* ZrSiC<sub>2</sub> (space group P6<sub>3</sub>mc), (11-20) face, 6.7 Å thick film: DFT-PBE IP 3.5 eV
* Sn3PtSe8 (space group P-3m1), neutral Sn interstitial, 36-atom cell: r2SCAN+rVV10 computed energy separation between the highest filled and lowest empty states 0.000 eV
* α-quartz GeO2 (space group P3221): DFT-PBE formation energy from the elements -1.5 eV/atom [lab value: formation enthalpy -551 kJ/mol (hexagonal, 298 K)]
* white tin (Sn), (100) face, 11.9 Å thick film: DFT (LDA) average DOS within approximately ±0.2 eV of the Fermi level 0.498 states/eV per atom
* MgZnSe<sub>2</sub> (space group P6<sub>3</sub>mc), (10-10) face, 3.6 Å thick film: DFT-PBE surface energy γ 0.3 J/m^2
* Ti<sub>2</sub>VCN<sub>2</sub> (space group P3m1), (11-20) face, 4.4 Å thick film: DFT-PBEsol electron work function 3.7 eV
* L12 Ag<sub>3</sub>Mg: DFT-PBE average DOS within approximately ±0.2 eV of the Fermi level 0.297 states/eV per atom
* HfTiZr<sub>2</sub>O<sub>8</sub> (space group P-1): DFT-PBE average volume per atom 12 Å³ per atom
* Cu3Au-type HfIr<sub>3</sub>, (111) face, 6.8 Å thick film: DFT-r2SCAN electron work function 4.9 eV
* In<sub>2</sub>AlP<sub>3</sub> (space group P3m1): DFT-r2SCAN (remark: doubtful: it includes the strain energy of another functional's geometry) formation energy from the elements -0.5 eV/atom
* Hf<sub>6</sub>ZrC<sub>7</sub> (space group R-3m): PW91 average DOS within approximately ±0.4 eV of the Fermi level 0.152 states/eV per atom
* TaC, slab model of the (001) surface, thickness of about 11 Å, with substitution of the outermost Ta by Nb: DFT-PBE average DOS within approximately ±0.2 eV of the Fermi level 0.337 states/eV per atom
* Al<sub>3</sub>NP<sub>2</sub> (space group P3m1), neutral Li at an interstitial site (Li<sub>i</sub>), supercell size: 24 atoms: PBE+D3 computed energy separation between the highest filled and lowest empty states 0.000 eV
* WMoN<sub>2</sub> (space group P6<sub>3</sub>/mmc): LAK (remark: doubtful: it includes the strain energy of another functional's geometry) formation energy from the elements -0.4 eV/atom
* Ga3AlN4 (space group P-43m), neutral Al vacancy, 32-atom cell: DFT-PBEsol average displacement of first-nearest-neighbor atoms away from the defect site 0.225 Å, largest displacement of a host atom 0.225 Å
* CdHgSe<sub>2</sub> (space group P-4m2): PET-OMat-S (machine-learned potential) average volume per atom 30 Å³ per atom
* Mg<sub>4</sub>P<sub>2</sub>Se (space group P4/mmm): DFT-r2SCAN average DOS within approximately ±0.4 eV of the Fermi level 0.353 states/eV per atom
* Hf8Al3Ga (space group P422): DFT-PBE formation energy from the elements -0.3 eV/atom
* alpha-quartz SiO2 (space group P3221), (0001) surface, 5.4 Å film: PET-OMat-S (machine-learned potential) surface energy γ 2.2 J/m^2 [lab value: SiO2 (quartz, P3121): mean surface energy 0.78 J/m² (powder)]
* Zr<sub>2</sub>S<sub>3</sub>Se, freestanding sheet: DFT-r2SCAN (remark: doubtful) IP 6.3 eV
* SrSnP (space group P4/nmm), (100) face, 8.6 Å thick film: PW91 electron work function 3.1 eV
* CsNiCl<sub>3</sub> (space group P6<sub>3</sub>/mmc): DFT-PBEsol highest spin magnetic moment among all atomic sites 1.414 Bohr magnetons [lab value: ordered moment 0.9 μB (for Ni, neutron diffraction)]
* Li2TaNbO6 (space group R3), Cd substituting for Li (site 1 of 2), 1 in 8: DFT-PBE ΔE<sub>sub</sub> 3.9 eV
* NbCd<sub>3</sub> (space group Pm-3m), (111) face, 12.2 Å thick film: PET-OMat-S (machine-learned potential) surface energy γ 1.3 J/m^2